DFT results

Calculations on NiCoRu$_2$Si$_8$ (#10) with DFT-LDA yield a V/N of 13.6 Å³/atom.
With GGA-PBE, we obtain for MoP (molybdenum phosphide) (#194) a V/N of 14.5 Å³/atom. When MoP (P-6m2) is measured, the volume is 14.35 Å³/atom (diffraction).
Calculations on BiMn$_2$Ti (#140) with GGA-PBE yield a V/N of 18.3 Å³/atom.
Calculations on WMo2 (P-3m1) with MACE-MPA-0 (machine-learned potential) yield a V/N of 15.8 Å³/atom.
Calculations on RuBiO$_3$ (#161) (uniaxial [0001] strain of -1.2%) with MACE-MPA-0 (machine-learned potential) yield a V/N of 12.7 Å³/atom.
Calculations on ordered In$_{0.5}$Al$_{0.5}$N (#156) with vdW-DF-C09 yield a V/N of 13.2 Å³/atom.
With r²SCAN, we obtain for Sr4Al2PN (Amm2) a V/N of 29.4 Å³/atom.
With PET-MAD-S 1.6 (machine-learned potential), we obtain for NbTaNa$_2$O$_6$ (#148) (uniaxial [0001] strain of -2%) a V/N of 11.7 Å³/atom.
Calculations on Mg3Cd3S5Se (P3m1) with r²SCAN yield a V/N of 24.6 Å³/atom.
With GGA-PBE, we obtain for Bi$_2$Ag$_2$KCs$_3$ (#6) a V/N of 44.0 Å³/atom.
With Tersoff (force field), we obtain for wurtzite beryllium oxide a V/N of 7.4 Å³/atom. As measured, it has a volume of 6.90 Å³/atom (diffraction).
Calculations on TaRuBa$_2$O$_6$ (#123) ((001)-plane biaxial strain: +1.2%) with SevenNet-0 (machine-learned potential) yield a V/N of 14.1 Å³/atom.
With EAM (force field), we obtain for FeCoNi (I4mm) a V/N of 11.2 Å³/atom.
With SevenNet-l3i5 (machine-learned potential), we obtain for In₂GaAlSe₆ (R3, #146) a V/N of 24.2 Å³/atom.
With PBE+U, we obtain for Co2Ti2O7 (Fdd2) a V/N of 13.1 Å³/atom.
With GGA-PBEsol, we obtain for Ni$_3$CoSi$_2$ (#11) ((001)-plane biaxial strain: +1.2%) a V/N of 10.7 Å³/atom.